According to SCAN, CuAl<sub>2</sub>Ru<sub>2</sub> (P4/m) (SL with (m, n) = (1, 1)) (remark: doubtful: it includes the strain energy of another functional's geometry) has a formation energy from the elements of -0.53 eV atom⁻¹.
According to PET-OMat-S+D3(BJ) (machine-learned potential), Cu4SnGeS6 (P1) (1 + 1 superlattice) has a formation energy from the elements of -0.39 eV atom⁻¹.
At the SevenNet-l3i5 (machine-learned potential) level, Hf<sub>3</sub>Pt<sub>2</sub>Ni (P2<sub>1</sub>/m) shows a formation energy from the elements of -0.94 eV atom⁻¹.
According to AM05, CaBi<sub>2</sub>O<sub>4</sub> (C2/m) (remark: doubtful: it includes the strain energy of another functional's geometry) has a formation energy from the elements of -1.80 eV atom⁻¹.
According to LDA, PdCu<sub>3</sub> (I4/mmm) (remark: doubtful: it includes the strain energy of another functional's geometry) has a formation energy from the elements of -0.07 eV atom⁻¹.
At the PBEsol level, 2H-AgGaO<sub>2</sub> shows a formation energy from the elements of -1.30 eV atom⁻¹.
According to SevenNet-0 (machine-learned potential), CsKNb<sub>2</sub>N<sub>4</sub> (F-43m) has a formation energy from the elements of -0.77 eV atom⁻¹.
At the SCAN level, MoWSiGe3 (Amm2) (1 + 1 superlattice) (remark: doubtful: it includes the strain energy of another functional's geometry) shows a formation energy from the elements of -0.13 eV atom⁻¹.
According to RPA@r2SCAN, Pd<sub>2</sub>AgHg (P4/mmm) has a formation energy from the elements of -0.20 eV atom⁻¹.
At the PET-OMat-S (machine-learned potential) level, Hf<sub>2</sub>NiCu<sub>3</sub>Ga<sub>2</sub> (P3m1) shows a formation energy from the elements of -0.37 eV atom⁻¹.
According to r²SCAN, Li<sub>2</sub>Lu<sub>2</sub>Pd<sub>2</sub>SiGe (R3m) (SL with (m, n) = (2, 2)) has a formation energy from the elements of -0.75 eV atom⁻¹.
At the rev-vdW-DF2 level, Mo<sub>2</sub>Ni<sub>3</sub>Pt<sub>3</sub> (R-3m) (SL with (m, n) = (1, 1)) (remark: doubtful: it includes the strain energy of another functional's geometry) shows a formation energy from the elements of -0.01 eV atom⁻¹.
According to r²SCAN, Ru<sub>2</sub>BC (P-6m2) (SL with (m, n) = (1, 1)) has a formation energy from the elements of 0.05 eV atom⁻¹.
According to r²SCAN, Fe<sub>2</sub>Pd<sub>3</sub>Au (Cmmm) (remark: doubtful: it includes the strain energy of another functional's geometry) has a formation energy from the elements of -0.11 eV atom⁻¹.
At the PBEsol level, Ba<sub>2</sub>CoGe (R3m) shows a formation energy from the elements of -0.24 eV atom⁻¹.
At the PBEsol level, In<sub>4</sub>SeS (R-3m) (SL with (m, n) = (2, 2)) shows a formation energy from the elements of -0.29 eV atom⁻¹.
In experiments on CaSi2 (6-layer polytype, R-3m), the formation enthalpy is -113.4 kJ/mol (powder, 298 K, Knudsen effusion mass spectrometry and microbalance). According to PET-OMat-S (machine-learned potential), CaSi2 (I41/amd) has a formation energy from the elements of -0.37 eV atom⁻¹.
At the HSE06 level, Ca2La2Zn2Al (R-3m) (2 + 2 superlattice) shows a formation energy from the elements of -0.15 eV atom⁻¹.
At the MACE-MPA-0 (machine-learned potential) level, HfZrTeSe (Pm) (2 + 2 superlattice) shows a formation energy from the elements of -0.92 eV atom⁻¹.
According to PBEsol, Nb4C3 (R-3m) has a formation energy from the elements of -0.64 eV atom⁻¹.
According to r²SCAN, Ga<sub>2</sub>SnBi<sub>2</sub> (I4/mmm) has a formation energy from the elements of 0.20 eV atom⁻¹.
According to PBEsol, AsCsCu₃KPRb (R3m, no. 160) (superlattice, 2/2 stacking) has a formation energy from the elements of -0.24 eV atom⁻¹.
At the PBEsol level, TiCrAu10 (Pmmm) (1 + 1 superlattice) shows a formation energy from the elements of -0.07 eV atom⁻¹.
According to HSE06, Mg<sub>4</sub>Ta<sub>2</sub>Pd<sub>3</sub>Pt<sub>3</sub> (P4/mmm) (SL with (m, n) = (1, 1)) has a formation energy from the elements of -0.78 eV atom⁻¹.
According to PBEsol, FePt<sub>4</sub>Pd<sub>3</sub> (I4/mmm) (remark: doubtful) has a formation energy from the elements of -0.11 eV atom⁻¹.
At the r²SCAN level, WIr<sub>4</sub> (I4/m) shows a formation energy from the elements of -0.19 eV atom⁻¹.
According to PBEsol, HfZrNi<sub>4</sub>Si<sub>4</sub> (Cmme) (SL with (m, n) = (2, 2)) has a formation energy from the elements of -0.87 eV atom⁻¹.
According to MACE-MPA-0 (machine-learned potential), an isolated sheet of ErHCl (remark: doubtful: it includes the strain energy of another functional's geometry) has a formation energy from the elements of -1.45 eV atom⁻¹.
According to RPA@r2SCAN, Sc<sub>2</sub>HfZrN<sub>4</sub> (P4/mmm) (SL with (m, n) = (1, 1)) has a formation energy from the elements of -2.00 eV atom⁻¹.
At the rMS-RPBEl level, Mg<sub>2</sub>RuAg (P4/mmm) (remark: doubtful: it includes the strain energy of another functional's geometry) shows a formation energy from the elements of -0.03 eV atom⁻¹.
At the SG4 level, Ti<sub>2</sub>GaC (R3m) (remark: doubtful: it includes the strain energy of another functional's geometry) shows a formation energy from the elements of -0.81 eV atom⁻¹.
At the PET-OMat-S (machine-learned potential) level, Ti<sub>4</sub>GeBCP (P3m1) (SL with (m, n) = (1, 1)) shows a formation energy from the elements of -0.81 eV atom⁻¹.